[PBEsol] TiFeIrZn [F-43m, no. 216], tetrahedral magnetic structure: magnetization M = 0.00 μB per atom
[mBEEF] MnCu2TeO6 [R3]: magnetization M = 0.30 μB per atom
[PBEsol] Mn7Pd9 [I4/mmm, no. 139], at 6 GPa (remark: not the ground state): magnetization M = 1.90 μB per atom
[r2SCAN] CrSn2 [P6222], +0.75% biaxial strain in the (0001) plane: magnetization M = 1.30 μB per atom
[HSE06] Rb2MnFeC6N6 [Fm-3m, no. 225], ε_[111] = -0.5%, uniaxial: magnetization M = 0.06 μB per atom
[LDA+U] O'3-NaNiO2 [C2/m], +1.5% biaxial strain in the (001) plane: magnetization M = 0.25 μB per atom
[PBEsol] Fe [Fm-3m, no. 225], ferromagnetic alignment: magnetization M = 0.00 μB per atom [lab value: Fe (bcc, Im-3m): saturation moment per atom 2.2 μB]
[LDA] Hf3TiCu6 [Amm2], on the lattice of Hf3TiPt6: magnetization M = 0.03 μB per atom